Q: What does DFT-PBE give for PbRu₂Pu₃ (P4/mmm, no. 123)?
A: The largest atomic moment is 5.52 μB, the magnetisation is 0.76 T, the size of the spin polarisation at Fermi level is 64 % and the lead of parallel spins over the best other order is -1 meV per magnetic atom.

Task: estimate the an optimally tuned hybrid (PBE-based) result for Sc₂ZnS₄ thiospinel.
Answer: tuned share of exact exchange at short range 30.6 % and spread of the Wannier function that it's tuned on 2.19 Å²

Measurements on CuCl (P63mc) find a volume of 21.25 Å³/atom (diffraction).
Task: estimate the DFT-r2SCAN result for CuCl (I4₁/a, no. 88).
Answer: volume 20.1 Å³ per atom

Task: estimate the DFT-r2SCAN result for Au₂CaO₄ (I4₁/a, no. 88).
Answer: energy of formation -1.24 eV per atom

Q: What does DFT-r2SCAN give for YSr₂NaSe₄ (Cmmm, no. 65)?
A: The density is 4.37 g/cm³, the energy above competing phases is 22 meV/atom and the cohesive energy is 4.53 eV/atom.

Task: estimate the DFT-r2SCAN result for V₂Tl₇O₁₀ (P3, no. 143).
Answer: energy of formation -1.39 eV per atom

Task: estimate the DFT-r2SCAN result for CaAuIn (Pnma).
Answer: shear modulus 24 GPa and Young's modulus 65 GPa

Q: What does r²SCAN+D4 give for (S4)(AsF6)2 (P-1)?
A: The density is 2.75 g/cm³ and the energy above competing phases is 4 meV/atom.

Task: estimate the r²SCAN+U result for NiK₂F₅ (Pbam, no. 55).
Answer: energy of formation -2.54 eV per atom

Task: estimate the DFT-r2SCAN result for OsSc₂B (R-3m, no. 166).
Answer: volume 15.7 Å³ per atom

Q: What does DFT-r2SCAN give for ScBa₂LiO₄ (P4/mmm, no. 123)?
A: The volume is 17.0 Å³ per atom.

Experiment gives Sr2SiS4 (P21/m) an optical gap of 4.35 eV (roughly, the onset of absorption, at an unstated temperature, by diffuse reflectance, on a powder).
Q: What does r²SCAN+rVV10 give for Sr₂SiS₄ (P2₁, no. 4)?
A: The computed band gap is 3.37 eV.

In the lab, K2ThO3 (monoclinic, Li2TiO3 type, C2/c) shows a density of 5.4 g/cm³ (experimental density).
Task: estimate the DFT-PBE result for K2ThO3 (C2/c).
Answer: density 5.38 g/cm³, energy above competing phases 68 meV/atom and cohesive energy 5.42 eV/atom

Q: What does DFT-PBE give for TlFeF4 (Ama2)?
A: The density is 4.40 g/cm³, the energy above competing phases is 27 meV/atom and the cohesive energy is 3.99 eV/atom.

Q: What does HSE06, on r²SCAN's cells give for Cs34Sr7S24 (P1)?
A: The HSE06 gap's slope with the logarithm of the volume is -2.04 eV and the slope of the HSE06 band gap with pressure is 123 meV per GPa.

Q: What does DFT-r2SCAN give for Fe₂LiRbO₄ (P-62c, no. 190)?
A: The density is 3.56 g/cm³, the energy above competing phases is 12 meV/atom and the cohesive energy is 4.72 eV/atom.

Q: What does r²SCAN+U give for NiCs₄O₅ (P-1, no. 2)?
A: The computed band gap is 0.28 eV.

Task: estimate the DFT-r2SCAN result for ZrPbO₃ (Amm2, no. 38).
Answer: energy of formation -2.70 eV per atom

Q: What does HSEsol give for CdLi₂I₄ (I-42m, no. 121)?
A: The net moment is 0.00 μB per atom.

Experiment gives BiCuSCl2 (Cmcm) a volume of 21.81 Å³/atom (diffraction).
Task: estimate the vdW-DF3-opt2 result for BiCuSCl2 (Cmcm).
Answer: volume 21.6 Å³ per atom

Experiment gives BaHgSe2 (Pmc21) a band gap of 1.56 eV (optical diffuse reflectance spectroscopy).
Q: What does DFT-HSE06 give for BaHgSe2 (C2/m)?
A: The computed least direct gap is 2.44 eV.

Experimentally, NiTi (Pm-3m) has a bulk modulus of 140 GPa (B2).
Q: What does DFT-PBE give for CsCl-type NiTi?
A: The bulk modulus is 160 GPa.

Q: What does DFT-r2SCAN give for TcNiCa₃O₆ (R-3c, no. 167) (remark: the magnetic order is undecided)?
A: The largest atomic moment is 1.60 μB, the magnetisation is 0.09 T and the lead of parallel spins over the best other order is -29 meV per magnetic atom.

Task: estimate the DFT-r2SCAN result for CaCO2(BF4)F (C2221).
Answer: energy of formation -2.85 eV per atom

Q: What does DFT-r2SCAN give for Co₂Sr₃N₄ (I4/mmm, no. 139)?
A: The largest atomic moment is 0.98 μB, the magnetisation is 0.00 T and the lead of parallel spins over the best other order is -20 meV per magnetic atom.

Task: estimate the DFT-r2SCAN result for V₄Th₂O₁₃ (I4/mmm, no. 139).
Answer: volume 12.0 Å³ per atom

Task: estimate the DFT-r2SCAN result for Al₂Pt₂Sr (P4/nmm, no. 129).
Answer: volume 19.8 Å³ per atom

Task: estimate the DFT-r2SCAN result for VWO4 (C2/m).
Answer: largest atomic moment 1.39 μB, magnetisation 0.37 T, size of the spin polarisation at Fermi level 100 % and lead of parallel spins over the best other order 9 meV per magnetic atom

Q: What does DFT-r2SCAN give for ZnCuCsP₄ (I-4m2, no. 119) (non-spin-polarized)?
A: The volume is 20.5 Å³ per atom.

Task: estimate the DFT-HSE06 result for PNH₃I₃ (Cm, no. 8).
Answer: computed band gap 2.38 eV

Q: What does r²SCAN+rVV10 give for Ga₂CuSe₃Br (Cm, no. 8)?
A: The volume is 24.1 Å³ per atom.

In experiments on V4Fe2O13 (phase not stated), the density is 3.12 g/cm³ (crystalline phase).
Q: What does DFT-PBEsol give for V₄Fe₂O₁₃ (P-1, no. 2)?
A: The density is 2.44 g/cm³.